compound & space group & case & method & remark & volume per atom [Å^3/atom] & measured \\
\hline
monoclinic ordered Sn$_{0.25}$Ge$_{0.25}$Si$_{0.5}$O$_2$ & C2 & under biaxial strain of +1.2% in the (100) plane & PBE & - & 16.5 & - \\
Ti3AlN & Pm-3m & at 1.5 GPa & PBEsol+U & - & 13.9 & - \\
orthorhombic Zn$_2$MgSe$_3$ & Imm2 & +3% [001] uniaxial strain & PBEsol & - & 23.7 & - \\
orthorhombic CrZr$_2$Hf & Pmmm & - & MACE-MPA-0 (machine-learned potential) & - & 20.7 & - \\
tetragonal ordered Hf$_{0.5}$Zr$_{0.5}$SiO$_4$ & I$\bar{4}$m2 & +1.2% [100] uniaxial strain & PET-MAD-S 1.6 (machine-learned potential) & - & 11.0 & - \\
wurtzite ZnSe & - & under biaxial strain of -1.5% in the (0001) plane & PET-MAD-S 1.6 (machine-learned potential) & - & 22.3 & unstrained ZnSe (P63mc): volume 22.39 Å³/atom (diffraction) \\
Ag5CuGe2 & Pmm2 & - & MACE-MPA-0 (machine-learned potential) & - & 17.2 & - \\
rhombohedral CuFe$_2$LiO$_6$ & R32 & - & MACE-MPA-0 (machine-learned potential) & not the ground state & 10.4 & - \\
orthorhombic ordered Sn$_{0.5}$Ge$_{0.1}$Si$_{0.4}$ & Imm2 & under biaxial strain of -1% in the (001) plane & LDA & - & 26.2 & - \\
cubic Laves phase Ir$_2$Sr & - & - & PET-OMAD-S (machine-learned potential) & - & 18.6 & - \\
tetragonal InSb & P4/mmm & initial symmetry P4/mmm & r2SCAN & - & 27.6 & InSb (F-43m): volume 33.98 Å³/atom (diffraction) \\
tetragonal RuZrSr$_2$O$_6$ & I4/m & under biaxial strain of -1% in the (001) plane & PBEsol & - & 12.6 & - \\
kappa-Al$_2$O$_3$ & - & under biaxial strain of -2% in the (001) plane & r2SCAN & - & 8.7 & unstrained Al2O3 (Pna21): volume 9.03 Å³/atom (diffraction) \\
trigonal GaCaLiAs$_2$ & P3m1 & under biaxial strain of -1.2% in the (0001) plane & r2SCAN & - & 21.0 & - \\
monoclinic Pd$_4$LaCaGe$_4$ & C2/m & +3% [010] uniaxial strain & PBEsol & - & 19.0 & - \\
tetragonal Mn$_3$Fe$_{13}$ & P4/mmm & under biaxial strain of -1.5% in the (001) plane & PBEsol & - & 10.6 & - \\
rhombohedral Hg$_7$S$_2$Se$_5$ & R3m & - & Stillinger-Weber (force field) & - & 27.2 & - \\
hexagonal TaP & P$\bar{6}$m2 & under biaxial strain of -2.25% in the (11$\bar{2}$0) plane & PBE & - & 15.5 & - \\
CuMnSe2 & P3m1 & - & PBEsol & - & 22.0 & - \\
rhombohedral ordered Cd$_{0.6}$Hg$_{0.4}$Te & R3m & under biaxial strain of -2% in the (100) plane & PBE & - & 35.7 & - \\
orthorhombic GeSc$_2$SeTe$_3$ & Imm2 & - & MACE-MPA-0 (machine-learned potential) & - & 28.6 & - \\
orthorhombic ordered Hf$_{0.5}$Ti$_{0.5}$OS & Cmmm & at 8 GPa & PBE+U & - & 15.1 & - \\
tetragonal ordered Hf$_{0.5}$Zr$_{0.5}$Ge$_{0.5}$Si$_{0.5}$O$_4$ & I$\bar{4}$ & under biaxial strain of +1.6% in the (001) plane & PBE & - & 10.5 & - \\
fcc Co & - & at 20 GPa & EAM (force field) & - & 10.2 & Co (Fm-3m) at ambient pressure: volume 11.13 Å³/atom (291 K, diffraction) \\
orthorhombic AlRe$_2$B$_2$ & Cmmm & - & PET-OMat-S (machine-learned potential) & - & 10.8 & - \\
rhombohedral InSc$_2$Y$_2$N$_5$ & R3m & - & PET-OMat-S+D3(BJ) (machine-learned potential) & - & 12.8 & - \\
orthorhombic SnInAu & Amm2 & +2% [001] uniaxial strain & PBEsol & - & 24.0 & - \\
B2 AlRh & Pm$\bar{3}$m & - & PET-MAD-S 1.6 (machine-learned potential) & - & 13.2 & - \\
rock-salt CdS & Fm-3m & - & PBE & - & 20.7 & CdS (F-43m): volume 24.81 Å³/atom (diffraction) \\
cubic ZnLa & Pm$\bar{3}$m & - & RPBE & - & 27.8 & volume 26.37 Å³/atom (diffraction) \\
orthorhombic TiSc$_2$O$_5$ & Cmc2$_1$ & - & rigid-ion Morse (force field) & - & 12.7 & - \\
SMoO6 & P4212 & - & r2SCAN & - & 13.3 & SMoO6 (C2/c): volume 14.02 Å³/atom (diffraction) \\